formula  space group  functional  remark  result  lab value
BeGeAs2  I-42d  DFT (r2SCAN)  -  aa component of the lattice thermal conductivity tensor at 300 K (BTE with r2SCAN force constants) 46.36 W/(m K); lattice thermal cond. κ_latt ∥ b (T = 300 K, r2SCAN, Boltzmann eq.) 46.36 W/(m K); phonon thermal conductivity along the c axis at 300 K from r2SCAN Boltzmann transport calculations 45.25 W/(m K); cutoff MFP giving half of the total lattice thermal conductivity at 300 K by the BTE with the r2SCAN meta-GGA 333.9 nm; Tr(κ_L)/3 of the isotopically pure material at 300 K (BTE, r2SCAN functional) 48.71 W/(m K); four-phonon contribution to the total scattering rate of heat-carrying phonons at 300 K (BTE, r2SCAN) 6.0 %  -
SrGa2O4  P63  DFT (r2SCAN)  -  aa component of the lattice thermal conductivity tensor at 300 K (BTE with r2SCAN force constants) 1.05 W/(m K); lattice thermal cond. κ_latt ∥ b (T = 300 K, r2SCAN, Boltzmann eq.) 1.05 W/(m K); phonon thermal conductivity along the c axis at 300 K from r2SCAN Boltzmann transport calculations 1.12 W/(m K); cutoff MFP giving half of the total lattice thermal conductivity at 300 K by the BTE with the r2SCAN meta-GGA 7.7 nm; Tr(κ_L)/3 of the isotopically pure material at 300 K (BTE, r2SCAN functional) 1.08 W/(m K); four-phonon contribution to the total scattering rate of heat-carrying phonons at 300 K (BTE, r2SCAN) 15.9 %  -
CuIn2AsTe2  I-4m2  r2SCAN+rVV10  -  aa component of the lattice thermal conductivity tensor at 300 K (BTE with r2SCAN force constants) 9.74 W/(m K); lattice thermal cond. κ_latt ∥ b (T = 300 K, r2SCAN, Boltzmann eq.) 9.74 W/(m K); phonon thermal conductivity along the c axis at 300 K from r2SCAN Boltzmann transport calculations 6.48 W/(m K); cutoff MFP giving half of the total lattice thermal conductivity at 300 K by the BTE with the r2SCAN meta-GGA 130.8 nm; Tr(κ_L)/3 of the isotopically pure material at 300 K (BTE, r2SCAN functional) 8.73 W/(m K); four-phonon contribution to the total scattering rate of heat-carrying phonons at 300 K (BTE, r2SCAN) 18.0 %  -
RbY(SeO3)2  Pnma  DFT (r2SCAN)  -  aa component of the lattice thermal conductivity tensor at 300 K (BTE with r2SCAN force constants) 0.70 W/(m K); lattice thermal cond. κ_latt ∥ b (T = 300 K, r2SCAN, Boltzmann eq.) 1.78 W/(m K); phonon thermal conductivity along the c axis at 300 K from r2SCAN Boltzmann transport calculations 0.94 W/(m K); cutoff MFP giving half of the total lattice thermal conductivity at 300 K by the BTE with the r2SCAN meta-GGA 12.5 nm; Tr(κ_L)/3 of the isotopically pure material at 300 K (BTE, r2SCAN functional) 1.15 W/(m K); four-phonon contribution to the total scattering rate of heat-carrying phonons at 300 K (BTE, r2SCAN) 28.0 %  -
Si3As4  P-43m  r2SCAN+rVV10  -  aa component of the lattice thermal conductivity tensor at 300 K (BTE with r2SCAN force constants) 20.46 W/(m K); lattice thermal cond. κ_latt ∥ b (T = 300 K, r2SCAN, Boltzmann eq.) 20.46 W/(m K); phonon thermal conductivity along the c axis at 300 K from r2SCAN Boltzmann transport calculations 20.46 W/(m K); cutoff MFP giving half of the total lattice thermal conductivity at 300 K by the BTE with the r2SCAN meta-GGA 88.6 nm; Tr(κ_L)/3 of the isotopically pure material at 300 K (BTE, r2SCAN functional) 20.74 W/(m K); four-phonon contribution to the total scattering rate of heat-carrying phonons at 300 K (BTE, r2SCAN) 5.2 %  -
Ag2SiO3  P212121  DFT (r2SCAN)  -  aa component of the lattice thermal conductivity tensor at 300 K (BTE with r2SCAN force constants) 1.98 W/(m K); lattice thermal cond. κ_latt ∥ b (T = 300 K, r2SCAN, Boltzmann eq.) 1.07 W/(m K); phonon thermal conductivity along the c axis at 300 K from r2SCAN Boltzmann transport calculations 1.39 W/(m K); cutoff MFP giving half of the total lattice thermal conductivity at 300 K by the BTE with the r2SCAN meta-GGA 6.5 nm; Tr(κ_L)/3 of the isotopically pure material at 300 K (BTE, r2SCAN functional) 1.49 W/(m K); four-phonon contribution to the total scattering rate of heat-carrying phonons at 300 K (BTE, r2SCAN) 13.0 %  -
Sc3AsTe3  P21/m  DFT (r2SCAN)  without scattering by electrons  aa component of the lattice thermal conductivity tensor at 300 K (BTE with r2SCAN force constants) 2.96 W/(m K); lattice thermal cond. κ_latt ∥ b (T = 300 K, r2SCAN, Boltzmann eq.) 5.64 W/(m K); phonon thermal conductivity along the c axis at 300 K from r2SCAN Boltzmann transport calculations 3.07 W/(m K); Tr(κ_L)/3 of the isotopically pure material at 300 K (BTE, r2SCAN functional) 3.96 W/(m K); lattice thermal conductivity along the most conductive direction at 300 K (BTE, r2SCAN) 5.64 W/(m K)  -
BeAl2Te4  I-4  DFT (r2SCAN)  -  aa component of the lattice thermal conductivity tensor at 300 K (BTE with r2SCAN force constants) 9.93 W/(m K); lattice thermal cond. κ_latt ∥ b (T = 300 K, r2SCAN, Boltzmann eq.) 9.93 W/(m K); phonon thermal conductivity along the c axis at 300 K from r2SCAN Boltzmann transport calculations 9.79 W/(m K); cutoff MFP giving half of the total lattice thermal conductivity at 300 K by the BTE with the r2SCAN meta-GGA 90.4 nm; Tr(κ_L)/3 of the isotopically pure material at 300 K (BTE, r2SCAN functional) 10.71 W/(m K); four-phonon contribution to the total scattering rate of heat-carrying phonons at 300 K (BTE, r2SCAN) 7.9 %  -
Al2Te2Se  Imm2  r2SCAN+rVV10  -  aa component of the lattice thermal conductivity tensor at 300 K (BTE with r2SCAN force constants) 9.66 W/(m K); lattice thermal cond. κ_latt ∥ b (T = 300 K, r2SCAN, Boltzmann eq.) 6.14 W/(m K); phonon thermal conductivity along the c axis at 300 K from r2SCAN Boltzmann transport calculations 4.54 W/(m K); cutoff MFP giving half of the total lattice thermal conductivity at 300 K by the BTE with the r2SCAN meta-GGA 54.6 nm; Tr(κ_L)/3 of the isotopically pure material at 300 K (BTE, r2SCAN functional) 7.05 W/(m K); four-phonon contribution to the total scattering rate of heat-carrying phonons at 300 K (BTE, r2SCAN) 17.9 %  -
chalcopyrite copper aluminum ditelluride  -  DFT (r2SCAN)  -  aa component of the lattice thermal conductivity tensor at 300 K (BTE with r2SCAN force constants) 9.90 W/(m K); lattice thermal cond. κ_latt ∥ b (T = 300 K, r2SCAN, Boltzmann eq.) 9.90 W/(m K); phonon thermal conductivity along the c axis at 300 K from r2SCAN Boltzmann transport calculations 9.76 W/(m K); cutoff MFP giving half of the total lattice thermal conductivity at 300 K by the BTE with the r2SCAN meta-GGA 150.1 nm; Tr(κ_L)/3 of the isotopically pure material at 300 K (BTE, r2SCAN functional) 10.08 W/(m K); four-phonon contribution to the total scattering rate of heat-carrying phonons at 300 K (BTE, r2SCAN) 15.9 %  thermal conductivity 0.032 W/(cm K) (chalcopyrite), thermal conductivity 5.6 W/(m K) (300 K, less the electrons' part)
Ba2Bi2O5  P21/c  DFT (r2SCAN)  -  aa component of the lattice thermal conductivity tensor at 300 K (BTE with r2SCAN force constants) 1.36 W/(m K); lattice thermal cond. κ_latt ∥ b (T = 300 K, r2SCAN, Boltzmann eq.) 1.25 W/(m K); phonon thermal conductivity along the c axis at 300 K from r2SCAN Boltzmann transport calculations 1.35 W/(m K); cutoff MFP giving half of the total lattice thermal conductivity at 300 K by the BTE with the r2SCAN meta-GGA 5.1 nm; Tr(κ_L)/3 of the isotopically pure material at 300 K (BTE, r2SCAN functional) 1.29 W/(m K); four-phonon contribution to the total scattering rate of heat-carrying phonons at 300 K (BTE, r2SCAN) 14.8 %  -
Cu2CdSnSeS3  Cm  r2SCAN+rVV10  -  aa component of the lattice thermal conductivity tensor at 300 K (BTE with r2SCAN force constants) 5.66 W/(m K); lattice thermal cond. κ_latt ∥ b (T = 300 K, r2SCAN, Boltzmann eq.) 4.92 W/(m K); phonon thermal conductivity along the c axis at 300 K from r2SCAN Boltzmann transport calculations 4.77 W/(m K); cutoff MFP giving half of the total lattice thermal conductivity at 300 K by the BTE with the r2SCAN meta-GGA 143.4 nm; Tr(κ_L)/3 of the isotopically pure material at 300 K (BTE, r2SCAN functional) 5.05 W/(m K); r2SCAN+rVV10 four-phonon scattering fraction for heat-carrying modes at 300 K 21.4 %  -
Cu2ZrTe2Se  C2/m  DFT (r2SCAN)  -  aa component of the lattice thermal conductivity tensor at 300 K (BTE with r2SCAN force constants) 1.97 W/(m K); lattice thermal cond. κ_latt ∥ b (T = 300 K, r2SCAN, Boltzmann eq.) 3.64 W/(m K); phonon thermal conductivity along the c axis at 300 K from r2SCAN Boltzmann transport calculations 1.56 W/(m K); cutoff MFP giving half of the total lattice thermal conductivity at 300 K by the BTE with the r2SCAN meta-GGA 53.9 nm; Tr(κ_L)/3 of the isotopically pure material at 300 K (BTE, r2SCAN functional) 2.43 W/(m K); four-phonon contribution to the total scattering rate of heat-carrying phonons at 300 K (BTE, r2SCAN) 7.8 %  -
Mg4CdTe5  P3m1  r2SCAN+rVV10  -  aa component of the lattice thermal conductivity tensor at 300 K (BTE with r2SCAN force constants) 6.63 W/(m K); lattice thermal cond. κ_latt ∥ b (T = 300 K, r2SCAN, Boltzmann eq.) 6.63 W/(m K); phonon thermal conductivity along the c axis at 300 K from r2SCAN Boltzmann transport calculations 3.95 W/(m K); cutoff MFP giving half of the total lattice thermal conductivity at 300 K by the BTE with the r2SCAN meta-GGA 74.5 nm; Tr(κ_L)/3 of the isotopically pure material at 300 K (BTE, r2SCAN functional) 5.94 W/(m K); four-phonon contribution to the total scattering rate of heat-carrying phonons at 300 K (BTE, r2SCAN) 20.0 %  -
AcN (actinium nitride)  P63mc  DFT (r2SCAN)  -  aa component of the lattice thermal conductivity tensor at 300 K (BTE with r2SCAN force constants) 23.77 W/(m K); lattice thermal cond. κ_latt ∥ b (T = 300 K, r2SCAN, Boltzmann eq.) 23.77 W/(m K); phonon thermal conductivity along the c axis at 300 K from r2SCAN Boltzmann transport calculations 31.66 W/(m K); cutoff MFP giving half of the total lattice thermal conductivity at 300 K by the BTE with the r2SCAN meta-GGA 62.0 nm; Tr(κ_L)/3 of the isotopically pure material at 300 K (BTE, r2SCAN functional) 26.42 W/(m K); four-phonon contribution to the total scattering rate of heat-carrying phonons at 300 K (BTE, r2SCAN) 5.3 %  -
CaMg2As2  P-3m1  DFT (r2SCAN)  -  aa component of the lattice thermal conductivity tensor at 300 K (BTE with r2SCAN force constants) 7.32 W/(m K); lattice thermal cond. κ_latt ∥ b (T = 300 K, r2SCAN, Boltzmann eq.) 7.32 W/(m K); phonon thermal conductivity along the c axis at 300 K from r2SCAN Boltzmann transport calculations 5.97 W/(m K); cutoff MFP giving half of the total lattice thermal conductivity at 300 K by the BTE with the r2SCAN meta-GGA 26.3 nm; Tr(κ_L)/3 of the isotopically pure material at 300 K (BTE, r2SCAN functional) 6.97 W/(m K); four-phonon contribution to the total scattering rate of heat-carrying phonons at 300 K (BTE, r2SCAN) 7.1 %  -
Bi2Mg4O9  P-3c1  DFT (r2SCAN)  -  aa component of the lattice thermal conductivity tensor at 300 K (BTE with r2SCAN force constants) 7.50 W/(m K); lattice thermal cond. κ_latt ∥ b (T = 300 K, r2SCAN, Boltzmann eq.) 7.50 W/(m K); phonon thermal conductivity along the c axis at 300 K from r2SCAN Boltzmann transport calculations 9.13 W/(m K); cutoff MFP giving half of the total lattice thermal conductivity at 300 K by the BTE with the r2SCAN meta-GGA 95.7 nm; Tr(κ_L)/3 of the isotopically pure material at 300 K (BTE, r2SCAN functional) 8.12 W/(m K); four-phonon contribution to the total scattering rate of heat-carrying phonons at 300 K (BTE, r2SCAN) 2.5 %  -
ZnAlPSe  R3m  r2SCAN+rVV10  -  aa component of the lattice thermal conductivity tensor at 300 K (BTE with r2SCAN force constants) 27.22 W/(m K); lattice thermal cond. κ_latt ∥ b (T = 300 K, r2SCAN, Boltzmann eq.) 27.22 W/(m K); phonon thermal conductivity along the c axis at 300 K from r2SCAN Boltzmann transport calculations 20.96 W/(m K); cutoff MFP giving half of the total lattice thermal conductivity at 300 K by the BTE with the r2SCAN meta-GGA 128.9 nm; Tr(κ_L)/3 of the isotopically pure material at 300 K (BTE, r2SCAN functional) 26.63 W/(m K); four-phonon contribution to the total scattering rate of heat-carrying phonons at 300 K (BTE, r2SCAN) 12.0 %  -
Li2ZnSnTe4  I-42m  DFT (r2SCAN)  -  aa component of the lattice thermal conductivity tensor at 300 K (BTE with r2SCAN force constants) 8.01 W/(m K); lattice thermal cond. κ_latt ∥ b (T = 300 K, r2SCAN, Boltzmann eq.) 8.01 W/(m K); phonon thermal conductivity along the c axis at 300 K from r2SCAN Boltzmann transport calculations 3.75 W/(m K); cutoff MFP giving half of the total lattice thermal conductivity at 300 K by the BTE with the r2SCAN meta-GGA 75.3 nm; Tr(κ_L)/3 of the isotopically pure material at 300 K (BTE, r2SCAN functional) 6.81 W/(m K); four-phonon contribution to the total scattering rate of heat-carrying phonons at 300 K (BTE, r2SCAN) 20.6 %  -
ErAgTe2  P-421m  r2SCAN+rVV10  -  aa component of the lattice thermal conductivity tensor at 300 K (BTE with r2SCAN force constants) 1.26 W/(m K); lattice thermal cond. κ_latt ∥ b (T = 300 K, r2SCAN, Boltzmann eq.) 1.26 W/(m K); phonon thermal conductivity along the c axis at 300 K from r2SCAN Boltzmann transport calculations 1.20 W/(m K); cutoff MFP giving half of the total lattice thermal conductivity at 300 K by the BTE with the r2SCAN meta-GGA 32.6 nm; Tr(κ_L)/3 of the isotopically pure material at 300 K (BTE, r2SCAN functional) 1.24 W/(m K); four-phonon contribution to the total scattering rate of heat-carrying phonons at 300 K (BTE, r2SCAN) 12.0 %  -
Rb3Ag3P2  R-3m  DFT (r2SCAN)  -  aa component of the lattice thermal conductivity tensor at 300 K (BTE with r2SCAN force constants) 0.74 W/(m K); lattice thermal cond. κ_latt ∥ b (T = 300 K, r2SCAN, Boltzmann eq.) 0.74 W/(m K); phonon thermal conductivity along the c axis at 300 K from r2SCAN Boltzmann transport calculations 0.68 W/(m K); cutoff MFP giving half of the total lattice thermal conductivity at 300 K by the BTE with the r2SCAN meta-GGA 8.1 nm; Tr(κ_L)/3 of the isotopically pure material at 300 K (BTE, r2SCAN functional) 0.72 W/(m K); four-phonon contribution to the total scattering rate of heat-carrying phonons at 300 K (BTE, r2SCAN) 24.5 %  -
BaMgF4  Cmc21  DFT (r2SCAN)  -  aa component of the lattice thermal conductivity tensor at 300 K (BTE with r2SCAN force constants) 1.98 W/(m K); lattice thermal cond. κ_latt ∥ b (T = 300 K, r2SCAN, Boltzmann eq.) 1.26 W/(m K); phonon thermal conductivity along the c axis at 300 K from r2SCAN Boltzmann transport calculations 1.82 W/(m K); cutoff MFP giving half of the total lattice thermal conductivity at 300 K by the BTE with the r2SCAN meta-GGA 16.6 nm; Tr(κ_L)/3 of the isotopically pure material at 300 K (BTE, r2SCAN functional) 1.69 W/(m K); four-phonon contribution to the total scattering rate of heat-carrying phonons at 300 K (BTE, r2SCAN) 15.0 %  -
wurtzite-stannite Cu2MgSiS4  -  r2SCAN+rVV10  -  aa component of the lattice thermal conductivity tensor at 300 K (BTE with r2SCAN force constants) 5.55 W/(m K); lattice thermal cond. κ_latt ∥ b (T = 300 K, r2SCAN, Boltzmann eq.) 4.22 W/(m K); phonon thermal conductivity along the c axis at 300 K from r2SCAN Boltzmann transport calculations 5.15 W/(m K); cutoff MFP giving half of the total lattice thermal conductivity at 300 K by the BTE with the r2SCAN meta-GGA 137.3 nm; Tr(κ_L)/3 of the isotopically pure material at 300 K (BTE, r2SCAN functional) 5.01 W/(m K); four-phonon contribution to the total scattering rate of heat-carrying phonons at 300 K (BTE, r2SCAN) 12.0 %  -
MoTe2 (molybdenum ditelluride)  R3m  r2SCAN+rVV10  -  aa component of the lattice thermal conductivity tensor at 300 K (BTE with r2SCAN force constants) 25.87 W/(m K); lattice thermal cond. κ_latt ∥ b (T = 300 K, r2SCAN, Boltzmann eq.) 25.87 W/(m K); phonon thermal conductivity along the c axis at 300 K from r2SCAN Boltzmann transport calculations 2.09 W/(m K); cutoff MFP giving half of the total lattice thermal conductivity at 300 K by the BTE with the r2SCAN meta-GGA 92.9 nm; Tr(κ_L)/3 of the isotopically pure material at 300 K (BTE, r2SCAN functional) 19.14 W/(m K); four-phonon contribution to the total scattering rate of heat-carrying phonons at 300 K (BTE, r2SCAN) 2.8 %  MoTe2 (P63/mmc): thermal conductivity 19 W/(m K) (single crystal, in the basal plane, 300 K, beam-offset TDTR), thermal conductivity 2.5 W/(m K) (single crystal, along c, 300 K, TDTR)
ZnAl2GeN4  I-42m  DFT (r2SCAN)  -  aa component of the lattice thermal conductivity tensor at 300 K (BTE with r2SCAN force constants) 81.85 W/(m K); lattice thermal cond. κ_latt ∥ b (T = 300 K, r2SCAN, Boltzmann eq.) 81.85 W/(m K); phonon thermal conductivity along the c axis at 300 K from r2SCAN Boltzmann transport calculations 73.64 W/(m K); cutoff MFP giving half of the total lattice thermal conductivity at 300 K by the BTE with the r2SCAN meta-GGA 333.7 nm; Tr(κ_L)/3 of the isotopically pure material at 300 K (BTE, r2SCAN functional) 86.67 W/(m K); four-phonon contribution to the total scattering rate of heat-carrying phonons at 300 K (BTE, r2SCAN) 3.0 %  -
Na2PdS2  Cmc21  r2SCAN+rVV10  -  aa component of the lattice thermal conductivity tensor at 300 K (BTE with r2SCAN force constants) 6.04 W/(m K); lattice thermal cond. κ_latt ∥ b (T = 300 K, r2SCAN, Boltzmann eq.) 1.32 W/(m K); phonon thermal conductivity along the c axis at 300 K from r2SCAN Boltzmann transport calculations 1.24 W/(m K); cutoff MFP giving half of the total lattice thermal conductivity at 300 K by the BTE with the r2SCAN meta-GGA 10.3 nm; Tr(κ_L)/3 of the isotopically pure material at 300 K (BTE, r2SCAN functional) 2.89 W/(m K); four-phonon contribution to the total scattering rate of heat-carrying phonons at 300 K (BTE, r2SCAN) 14.0 %  -
Ba2TeCl2  P-3m1  DFT (r2SCAN)  -  aa component of the lattice thermal conductivity tensor at 300 K (BTE with r2SCAN force constants) 2.61 W/(m K); lattice thermal cond. κ_latt ∥ b (T = 300 K, r2SCAN, Boltzmann eq.) 2.61 W/(m K); phonon thermal conductivity along the c axis at 300 K from r2SCAN Boltzmann transport calculations 2.73 W/(m K); cutoff MFP giving half of the total lattice thermal conductivity at 300 K by the BTE with the r2SCAN meta-GGA 22.3 nm; Tr(κ_L)/3 of the isotopically pure material at 300 K (BTE, r2SCAN functional) 2.67 W/(m K); four-phonon contribution to the total scattering rate of heat-carrying phonons at 300 K (BTE, r2SCAN) 10.3 %  -
HfZrSeS5  Pm  r2SCAN+rVV10  -  aa component of the lattice thermal conductivity tensor at 300 K (BTE with r2SCAN force constants) 8.77 W/(m K); lattice thermal cond. κ_latt ∥ b (T = 300 K, r2SCAN, Boltzmann eq.) 16.71 W/(m K); phonon thermal conductivity along the c axis at 300 K from r2SCAN Boltzmann transport calculations 1.55 W/(m K); cutoff MFP giving half of the total lattice thermal conductivity at 300 K by the BTE with the r2SCAN meta-GGA 70.6 nm; Tr(κ_L)/3 of the isotopically pure material at 300 K (BTE, r2SCAN functional) 9.12 W/(m K); four-phonon contribution to the total scattering rate of heat-carrying phonons at 300 K (BTE, r2SCAN) 6.8 %  -
CaMgS2  R-3m  r2SCAN+rVV10  -  aa component of the lattice thermal conductivity tensor at 300 K (BTE with r2SCAN force constants) 10.32 W/(m K); lattice thermal cond. κ_latt ∥ b (T = 300 K, r2SCAN, Boltzmann eq.) 10.32 W/(m K); phonon thermal conductivity along the c axis at 300 K from r2SCAN Boltzmann transport calculations 12.04 W/(m K); cutoff MFP giving half of the total lattice thermal conductivity at 300 K by the BTE with the r2SCAN meta-GGA 16.6 nm; Tr(κ_L)/3 of the isotopically pure material at 300 K (BTE, r2SCAN functional) 11.36 W/(m K); four-phonon contribution to the total scattering rate of heat-carrying phonons at 300 K (BTE, r2SCAN) 17.3 %  -
Au4SiO4  P42/n  DFT (r2SCAN)  -  aa component of the lattice thermal conductivity tensor at 300 K (BTE with r2SCAN force constants) 3.33 W/(m K); lattice thermal cond. κ_latt ∥ b (T = 300 K, r2SCAN, Boltzmann eq.) 3.33 W/(m K); phonon thermal conductivity along the c axis at 300 K from r2SCAN Boltzmann transport calculations 2.68 W/(m K); cutoff MFP giving half of the total lattice thermal conductivity at 300 K by the BTE with the r2SCAN meta-GGA 40.3 nm; Tr(κ_L)/3 of the isotopically pure material at 300 K (BTE, r2SCAN functional) 3.11 W/(m K); four-phonon contribution to the total scattering rate of heat-carrying phonons at 300 K (BTE, r2SCAN) 11.8 %  -
LaBi2O4I  P4/mmm  r2SCAN+rVV10  -  aa component of the lattice thermal conductivity tensor at 300 K (BTE with r2SCAN force constants) 8.52 W/(m K); lattice thermal cond. κ_latt ∥ b (T = 300 K, r2SCAN, Boltzmann eq.) 8.52 W/(m K); phonon thermal conductivity along the c axis at 300 K from r2SCAN Boltzmann transport calculations 1.65 W/(m K); cutoff MFP giving half of the total lattice thermal conductivity at 300 K by the BTE with the r2SCAN meta-GGA 24.0 nm; Tr(κ_L)/3 of the isotopically pure material at 300 K (BTE, r2SCAN functional) 6.23 W/(m K); four-phonon contribution to the total scattering rate of heat-carrying phonons at 300 K (BTE, r2SCAN) 15.2 %  -
Zn5OSe4  I-4m2  DFT (r2SCAN)  -  aa component of the lattice thermal conductivity tensor at 300 K (BTE with r2SCAN force constants) 6.77 W/(m K); lattice thermal cond. κ_latt ∥ b (T = 300 K, r2SCAN, Boltzmann eq.) 6.77 W/(m K); phonon thermal conductivity along the c axis at 300 K from r2SCAN Boltzmann transport calculations 4.46 W/(m K); cutoff MFP giving half of the total lattice thermal conductivity at 300 K by the BTE with the r2SCAN meta-GGA 69.1 nm; Tr(κ_L)/3 of the isotopically pure material at 300 K (BTE, r2SCAN functional) 6.15 W/(m K); four-phonon contribution to the total scattering rate of heat-carrying phonons at 300 K (BTE, r2SCAN) 16.2 %  -